Computed values

Compound & Symmetry & System & lab value & Theory & Remark & Result \\
\hline
BiSbSeTe₂ & C2/m & sheet, 2-layer-thick film & - & DFT (LDA) & - & calculated band gap 0.44 eV \\
yavapaiite-type BaMoP₂O₈ & - & - & ordered moment 1.42 μB (monoclinic yavapaiite-type, for Mo, 1.5 K, neutron powder diffraction) & DFT-PBE & - & N(E) within ~0.4 eV of E_F 0.240 states/eV per atom; degree of spin polarisation around E_F 99.83 %; max. atomic spin moment m_s 1.051 Bohr magnetons \\
CuAlTe2 & I-42d & (110) surface, 6.5 Å film & - & DFT-PBE & - & surface formation energy 0.28 J/m2 \\
Bi₂Sb₂SeTe₅ & P2/m & - & - & PET-OMat-S+D3(BJ) (machine-learned potential) & - & formation energy from the elements -0.21 eV per atom \\
AlIn3P4 & P-43m & neutral In-on-P antisite, 32-atom cell & - & DFT-PBE & doubtful: the moment doesn't fit the electron count, so bands are partly filled on this k-mesh & net μ_spin per cell 0.892 Bohr magnetons; max. atomic spin moment m_s 0.061 Bohr magnetons \\
Al₃P₂As (100) surface & I4̄m2 & 3.9 Å slab & - & DFT-PBEsol & doubtful: it includes the strain energy of another functional's geometry & surface formation energy 0.75 J/m2 \\
Cd2SSe & P4/mmm & (110) surface, 5.5 Å film & - & DFT-PBEsol & - & electron affinity χ 4.65 eV \\
WMoSi₄ (110) surface & Cmme & 7.9 Å slab & - & DFT-PBE & - & N(E) within ~0.2 eV of E_F 0.438 states/eV per atom \\